Task: estimate the PBEsol result for rhombohedral Li3InGa (space group R3m, No. 160).
Answer: lattice parameter along the a axis 4.525 Å and cell parameter along the c axis 14.14 Å

Q: What does r²SCAN+rVV10 give for monoclinic SnBiSbTe4 (space group C2/m, No. 12)?
A: The lattice parameter along the a axis is 7.572 Å, the unit-cell edge length b is 4.372 Å, the cell parameter along the c axis is 28.32 Å, the D_calc is 6.825 g/cm³, the mean distance to the closest neighbouring atom is 3.075 Å and the cell angle beta (conventional cell) is 95.03 deg.

Q: What does PBEsol give for substitutional Sn on the Al site (site 3 of 3) in monoclinic GaAl3B2N6 (space group Cm, No. 8) (1 in 9)?
A: The lattice parameter along the a axis is 10.92 Å, the unit-cell edge length b is 2.944 Å, the cell parameter along the c axis is 7.130 Å, the average bond length at the dopant site (4 nearest neighbors) is 2.096 Å and the relative change in volume per atom is 3.093 %.

Task: estimate the PBE+D3(BJ) result for trigonal VPt3Se8 (space group P-3m1, No. 164).
Answer: lattice parameter along the a axis 7.419 Å, cell parameter along the c axis 5.036 Å, D_calc 8.770 g/cm³, mean distance to the closest neighbouring atom 2.515 Å and average interlayer distance d 5.036 Å

Q: What does PBE give for InAlN2 (space group P3m1)?
A: The lattice parameter along the a axis is 3.347 Å, the cell parameter along the c axis is 16.41 Å, the D_calc is 5.314 g/cm³, the mean distance to the closest neighbouring atom is 1.992 Å and the In–neighbour distance averaged over the 4 closest atoms is 2.131 Å.

Q: What does PBEsol give for substitutional As on the S site in tetragonal Cu2S (cuprous sulfide) (space group I41/amd, No. 141) (1 in 8)?
A: The lattice parameter along the a axis is 6.894 Å, the cell parameter along the c axis is 3.752 Å, the average bond length at the dopant site (4 nearest neighbors) is 2.341 Å and the relative change in volume per atom is 1.860 %.

Q: What does PBE give for a slab model of the (10-10) surface of ZrN (zirconium mononitride) (about 8 Å thick)?
A: The lattice parameter along the a axis is 3.194 Å, the unit-cell edge length b is 5.495 Å, the mean distance to the closest neighbouring atom is 2.243 Å and the thickness t measured between outermost atomic centres is 6.912 Å.

Task: estimate the PBEsol result for substitutional In on the Li site (next to 4 Bi and 4 Li) in cubic lithium bismuthide (8.33% In).
Answer: lattice parameter along the a axis 6.862 Å, average bond length at the dopant site (8 nearest neighbors) 3.069 Å and relative change in volume per atom 8.645 %

Q: What does PBE+D3(BJ) give for trigonal WMoS3Se (space group P3m1, No. 156)?
A: The lattice parameter along the a axis is 3.183 Å and the cell parameter along the c axis is 12.27 Å.

Task: estimate the PBEsol result for substitutional C on the N site (6-fold site) in orthorhombic LaTaN2O (space group Fmmm, No. 69) (1 in 12).
Answer: lattice parameter along the a axis 7.872 Å, unit-cell edge length b 7.975 Å, cell parameter along the c axis 8.285 Å, average bond length at the dopant site (2 nearest neighbors) 2.102 Å and relative change in volume per atom 0.630 %

Q: What does r2SCAN give for an isolated sheet of WSe2 (tungsten diselenide)?
A: The lattice parameter along the a axis is 3.314 Å and the thickness t measured between outermost atomic centres is 3.322 Å.

Q: What does PBE give for Sn substituting for Al in LaAlO3 (space group I4/mcm) (1 in 8)?
A: The lattice parameter along the a axis is 5.412 Å, the cell parameter along the c axis is 7.844 Å, the average bond length at the dopant site (6 nearest neighbors) is 2.035 Å and the relative change in volume per atom is 3.197 %.

Task: estimate the r2SCAN result for substitutional S on the N site (next to 3 Hf, 1 Ti and 2 Zr) in triclinic Hf2ZrTiN4 (space group P-1, No. 2) (1 in 16).
Answer: lattice parameter along the a axis 3.210 Å, unit-cell edge length b 5.544 Å, cell parameter along the c axis 5.549 Å, average bond length at the dopant site (6 nearest neighbors) 2.449 Å and relative change in volume per atom 3.139 %

Task: estimate the PBE result for monoclinic Co2GeSi (space group P21, No. 4).
Answer: lattice parameter along the a axis 4.535 Å, unit-cell edge length b 4.537 Å, cell parameter along the c axis 4.551 Å, D_calc 7.752 g/cm³, mean distance to the closest neighbouring atom 2.345 Å and cell angle beta (conventional cell) 90.61 deg

Q: What does PBE give for tetragonal barium tungstate?
A: The lattice parameter along the a axis is 5.714 Å, the cell parameter along the c axis is 12.94 Å, the D_calc is 6.059 g/cm³, the mean distance to the closest neighbouring atom is 1.969 Å and the smallest interatomic separation is 1.805 Å.
In experiments on it, a = 5.613, c = 12.72 Å (tetragonal) and the density is 6.35 g/cm³ (tetragonal).

Task: estimate the r2SCAN result for Al3B5N8 (space group Cm).
Answer: lattice parameter along the a axis 18.21 Å, unit-cell edge length b 2.768 Å and cell parameter along the c axis 4.817 Å

Task: estimate the PBE result for orthorhombic Ti3MoCo2 (space group Fmm2, No. 42).
Answer: lattice parameter along the a axis 4.952 Å, unit-cell edge length b 8.594 Å, cell parameter along the c axis 8.107 Å, D_calc 6.882 g/cm³, mean distance to the closest neighbouring atom 2.515 Å and smallest interatomic separation 2.476 Å

Q: What does PBEsol give for Sn substituting for As (site 1 of 5) in Ga2Al4PAs5 (space group Cm) (1 in 15)?
A: The lattice parameter along the a axis is 14.91 Å, the unit-cell edge length b is 3.966 Å, the cell parameter along the c axis is 9.588 Å, the average bond length at the dopant site (4 nearest neighbors) is 2.584 Å and the relative change in volume per atom is 1.436 %.

Task: estimate the PBE result for CsCl-type LaHg (space group Pm-3m, No. 221).
Answer: lattice parameter along the a axis 3.914 Å
When LaHg (Pm-3m) is measured, a = 3.864 Å (CsCl type).

Task: estimate the PBE+D3(BJ) result for monoclinic ZrSe3 (zirconium triselenide) (space group P21/m, No. 11).
Answer: lattice parameter along the a axis 5.347 Å, unit-cell edge length b 3.719 Å and cell parameter along the c axis 9.339 Å
Experimentally, it has a = 5.415, b = 3.753, c = 9.473 Å (295 K, powder X-ray diffraction, on the paper's own axes).

Q: What does PBEsol give for orthorhombic Mg3B2O6 (space group Pnnm, No. 58)?
A: The lattice parameter along the a axis is 4.503 Å, the unit-cell edge length b is 5.378 Å, the cell parameter along the c axis is 8.426 Å, the D_calc is 3.101 g/cm³, the mean distance to the closest neighbouring atom is 1.571 Å and the Mg–neighbour distance averaged over the 6 closest atoms is 2.099 Å.
In experiments on it, a = 4.497, b = 5.398, c = 8.416 Å (diffraction, on the paper's own axes) and the density is 3.1 g/cm³ (kotoite, measured specific gravity).

Q: What does PBE give for bcc tantalum metal?
A: The lattice parameter along the a axis is 3.319 Å, the D_calc is 16.44 g/cm³, the mean distance to the closest neighbouring atom is 2.874 Å and the smallest interatomic separation is 2.874 Å.
When it is measured, a = 3.306 Å (cubic, powder) and the density is 16.6 g/cm³ (cubic).

Task: estimate the r²SCAN+D3(BJ) result for substitutional Si on the Ga site in rhombohedral InGaSeTe (space group R3m, No. 160) (6.25% Si).
Answer: lattice parameter along the a axis 4.050 Å, cell parameter along the c axis 25.25 Å, average bond length at the dopant site (4 nearest neighbors) 2.592 Å and relative change in volume per atom -0.237 %

Task: estimate the PBEsol result for Ge7Si3 (space group Cm).
Answer: lattice parameter along the a axis 6.871 Å, unit-cell edge length b 3.970 Å and cell parameter along the c axis 16.31 Å

Task: estimate the PBEsol result for substitutional P on the Se site in umangite (Cu3Se2) (25% P).
Answer: lattice parameter along the a axis 6.224 Å, cell parameter along the c axis 4.224 Å and average bond length at the dopant site (6 nearest neighbors) 2.325 Å

Task: estimate the PBE result for substitutional W on the Ti site in tetragonal ZrTi2N3 (space group I4/mmm, No. 139) (1 in 10).
Answer: lattice parameter along the a axis 3.111 Å, cell parameter along the c axis 13.16 Å, average bond length at the dopant site (6 nearest neighbors) 2.224 Å and relative change in volume per atom 0.231 %

Task: estimate the PBE+D3(BJ) result for monoclinic Zr2SnPtS8 (space group C2/m, No. 12).
Answer: lattice parameter along the a axis 11.31 Å, unit-cell edge length b 7.226 Å, cell parameter along the c axis 8.213 Å, D_calc 4.953 g/cm³, mean distance to the closest neighbouring atom 2.471 Å and cell angle beta (conventional cell) 131.2 deg

Task: estimate the PBEsol result for Ga2AlN3 (space group Imm2).
Answer: lattice parameter along the a axis 3.153 Å, unit-cell edge length b 9.456 Å and cell parameter along the c axis 4.452 Å

Task: estimate the PBE result for trigonal HfNb3Al2C2 (space group P3m1, No. 156).
Answer: lattice parameter along the a axis 3.149 Å and cell parameter along the c axis 14.07 Å

Q: What does r2SCAN give for rhombohedral CuGaS2 (copper gallium disulfide) (space group R-3m, No. 166)?
A: The lattice parameter along the a axis is 3.525 Å and the cell parameter along the c axis is 17.40 Å.

Q: What does r2SCAN give for Ga substituting for Cd in MgCdZn2O4 (space group Amm2) (1 in 4)?
A: The lattice parameter along the a axis is 3.331 Å, the unit-cell edge length b is 7.845 Å, the cell parameter along the c axis is 8.106 Å, the average bond length at the dopant site (4 nearest neighbors) is 1.878 Å and the relative change in volume per atom is -1.862 %.

Q: What does rev-vdW-DF2 give for substitutional I on the Se site (site 2 of 2) in orthorhombic Pb4SSe3 (space group Pmm2, No. 25) (16.7% I)?
A: The lattice parameter along the a axis is 4.394 Å, the unit-cell edge length b is 12.35 Å, the cell parameter along the c axis is 4.393 Å, the average bond length at the dopant site (6 nearest neighbors) is 3.225 Å and the relative change in volume per atom is 3.823 %.